Calculated properties

stannite Ag2CdSnS4 / DFT (r2SCAN) / density 4.857 g/cm³ / mean distance to the nearest neighbour 2.471 Å / lattice constant a 5.738 Å / lattice constant c 11.94 Å / mean distance from Ag to its 4 nearest neighbours 2.548 Å; vs experiment: Ag2CdSnS4 (orthorhombic, Cmc21): density 4.9521 g/cm³ (X-ray density)
RbKN2F in C2/m / DFT (r2SCAN) / density 2.858 g/cm³ / mean distance to the nearest neighbour 2.108 Å / lattice constant a 14.40 Å / lattice constant b 3.884 Å / lattice constant c 7.155 Å / β of the conventional cell 95.07 °
Ni5In in P-62m / DFT (PBEsol) / density 9.564 g/cm³ / mean distance to the nearest neighbour 2.486 Å / lattice constant a 4.460 Å / lattice constant c 4.115 Å / mean distance from the Ni site to its 12 nearest neighbours 2.552 Å
NaHS in P2_1/m / DFT (r2SCAN) / density 1.828 g/cm³ / mean distance to the nearest neighbour 1.770 Å / lattice constant a 3.910 Å / lattice constant b 4.451 Å / lattice constant c 5.939 Å / β of the conventional cell 99.80 °; vs experiment: a = 3.916, b = 4.454, c = 5.938 Å (4 K, neutron powder diffraction, on the paper's own axes); NaHS (R-3m): density 1.79 g/cm³ (given as specific gravity)